Calculated properties

With LDA+U, we obtain for GeZrO4 [P-4m2] a mean atomic volume of 10.2 A^3/atom. When GeZrO4 (I41/a) is measured, the volume is 10.41 Å³/atom (diffraction).
Calculations on CuNa3O3 [P42/mnm] (biaxially strained by -0.75% in the (110) plane) with DFT (PBEsol) yield a lattice strain perpendicular to the (110) planes of 0.432 %.
Calculations on Ge3Si3N8 [P-6] with PET-OMat-S (machine-learned potential) yield a ΔHf of -0.62 eV atom⁻¹.
With HSE06 hybrid DFT, we obtain for beta-BiI [C2/m] (biaxially strained by +1.5% in the (001) plane) a calculated bandgap of 0.95 eV. In experiments on BiI (C2/m), the band gap is 0.14 eV (ARPES on cleaved).
Calculations on MoLaNaO5 [P4/nmm] with r2SCAN meta-GGA (remark: doubtful: it includes the strain energy of another functional's geometry) yield a ΔHf of -2.68 eV atom⁻¹.
Calculations on NbVN2 [P-6] with r2SCAN meta-GGA yield a calculated bandgap of 0.00 eV.
Calculations on a 2D form of ordered W0.5Mo0.5Se2 (-1.6% equibiaxial in-plane strain) with optB86b-vdW yield a calculated bandgap of 1.48 eV.
With MACE-MPA-0 (machine-learned potential), we obtain for AlIn2P3 [P3m1] an elastic stiffness c44 of 28.18 GPa, a νH of 0.312, an estimated Vickers hardness (empirical correlation) of 5.018 GPa, a longitudinal sound speed in the polycrystalline material of 5.557 km s⁻¹, an aggregate shear-wave velocity VS of 2.903 km s⁻¹ and a Debye temperature from elastic constants of 332.8 K.
With DFT (PBEsol), we obtain for PbCd2BeSe4 [Pmm2] an electron effective mass of 0.18 mₑ.
With TPSS, we obtain for LuPO4 [P6222] a calculated minimum direct band gap of 5.601 eV. When LuPO4 (I41/amd) is measured, the optical gap is 8.6 eV (host exciton creation energy).
With PET-MAD-S 1.6 (machine-learned potential), we obtain for In4O4SSe [Pmmm] a mean atomic volume of 17.3 A^3/atom.
Calculations on a sheet of WMoS4 (-1.5% biaxial strain in its plane) with GFN1-xTB (tight binding) yield a calculated bandgap of 1.98 eV.
Calculations on SnSi3Ge4 [Amm2] (-2% biaxial strain in the (010) plane) with PET-OMAD-S (machine-learned potential) yield an E(ε) − E(0) of 7.358 meV per atom and an average of the two in-plane principal stresses (tension taken as positive) of -2.597 GPa.
Calculations on a sheet of PbSnGeTe4 (+1.6% biaxial strain in its plane) with DFT (PBEsol) (remark: doubtful) yield a work function Φ of 5.21 eV.
Calculations on Co8WTaTi2 [P3m1] with EAM (force field) yield a mean atomic volume of 13.0 A^3/atom.
With DFT (PBE), we obtain for H2YGaO4 [Pm] (biaxially strained by -2% in the (001) plane) a calculated bandgap of 3.26 eV.
Calculations on KH [Fm-3m] with DFT (PBE) yield a mean atomic volume of 23.2 A^3/atom. When KH (Fm-3m) is measured, the volume is 23.15 Å³/atom (diffraction).
Calculations on zinc-blende ZnS (biaxially strained by -0.5% in the (001) plane) with HSE06@PBE yield a calculated bandgap of 3.42 eV. When unstrained ZnS (sphalerite, F-43m) is measured, the band gap is 3.6 eV (at Γ).
With MEAM (force field), we obtain for PdCo2 [P-3m1] (ε_biax = -3% in the (0001) plane, all other strains zero) a frequency of the lowest Γ-point optical mode (negative values denote imaginary frequencies) of 159.3 cm⁻¹.
Calculations on NiAs-type CuSn [P63/mmc] (under uniaxial strain of +0.5% in the [0001] direction) with r2SCAN meta-GGA yield a DOS within ~0.2 eV of EF of 0.301 states/eV per atom, a ⟨vF⟩ of 11.67 10⁵ m/s, an E(ε) − E(0) of 0.250 meV per atom and a uniaxial stress (+ tensile, − compressive) of 0.761 GPa.
With LAK, we obtain for Mn3PrC2 [P6/mmm] (remark: doubtful) a DOS within ~0.2 eV of EF of 0.552 states/eV per atom, a spin polarization near the Fermi level of 6.29 % and a largest on-site spin moment of 2.242 μ_B.
Calculations on MgGeN2 [P3m1] (biaxially strained by +3% in the (0001) plane) with PBE0 yield a calculated bandgap of 1.75 eV. Experimentally, MgGeN2 (Pna21) has a band gap of 4.28 eV (film, optical transmittance).
With DFT (PBEsol), we obtain for Ag2Ba2CSe [P-6m2] (at 1.5 gigapascals) (remark: doubtful) a DOS within ~0.2 eV of EF of 0.091 states/eV per atom.
With DFT (PBE), we obtain for Nb5C2N3 [R-3m] (-0.5% biaxial strain in the (10-10) plane) an E(ε) − E(0) of 0.964 meV per atom and an average of the two in-plane principal stresses (tension taken as positive) of -2.680 GPa.
With DFT (PBE), we obtain for AlCo4Ge [P-6m2] (lattice fixed to that of Co4InGe) a DOS within ~0.2 eV of EF of 1.856 states/eV per atom, a spin polarization near the Fermi level of -66.98 % and a largest on-site spin moment of 1.411 μ_B.
Calculations on h-BN (under uniaxial strain of -3% in the [1-100] direction) with rev-vdW-DF2 yield an E(ε) − E(0) of 21.86 meV per atom and a uniaxial stress (+ tensile, − compressive) of -26.13 GPa.
Calculations on RuCo2NiSi8 [Cm] (+6.75% shear strain between [001] and [010]) with DFT (PBEsol) (remark: doubtful) yield an E(ε) − E(0) of 11.79 meV per atom.
With DFT (PBEsol), we obtain for tetragonal ZrH2 (at 8 gigapascals) a volumetric change of -5.111 %.
With DFT (PBE), we obtain for CdPbTe2 [R-3m] a frequency of the lowest Γ-point optical mode (negative values denote imaginary frequencies) of 34.77 cm⁻¹.
Calculations on AlGa2P3 [P3m1] (P3m1 configuration, 17% heteroatomic pairs) with r2SCAN meta-GGA yield a calculated bandgap of 1.79 eV.
Calculations on ScCu2InO4 [P-3m1] with PBE+U yield a calculated bandgap of 1.04 eV.
Calculations on Sn2CGe [P3m1] with PET-MAD-S 1.6 (machine-learned potential) yield a frequency of the lowest Γ-point optical mode (negative values denote imaginary frequencies) of 64.53 cm⁻¹.